## PtSiP2 (space group P-4m2)
PET-OMat-S (machine-learned potential) results
lowest optical phonon at the zone centre (negative if imaginary): 107.1 cm⁻¹

## Rb2GeF4Br2 (space group I4/mmm), +1.5% isotropic strain within the (100) plane
PBEsol+D3(BJ) results
calculated band gap: 3.82 eV

## Mo2Ta3 (space group I4/mmm)
GGA-PBEsol results
elastic constant C33: 365.4 GPa
elastic constant C44: 56.18 GPa
Poisson's ratio (Hill average): 0.362
longitudinal speed of sound in a polycrystal: 4.750 km/s
transverse speed of sound in a polycrystal: 2.210 km/s
elastic Debye temperature: 290.8 K

## Au5Sc (space group F-43m), in the YAu5 lattice
HSEsol results
density of states within about 0.2 eV of the Fermi level: 0.550 states/eV per atom

## Cu2BaSiSe2Te2 (space group C2)
r²SCAN results
hole mass (harmonic mean over directions): 1.399 m_e

## LiLuNiSn (space group F-43m), +1% biaxial strain in the (001) plane
DFT-LDA results
calculated band gap: 0.46 eV

## Ag2CO3 (space group P21/m), at 4 GPa
GGA-PBEsol results
volume: 11.5 Å³/atom
experiment: Ag2CO3 (P21/m) at ambient pressure: volume 12.57 Å³/atom (diffraction)

## RePtTi2 (space group P4/mmm)
GGA-PBEsol results
calculated band gap: 0.00 eV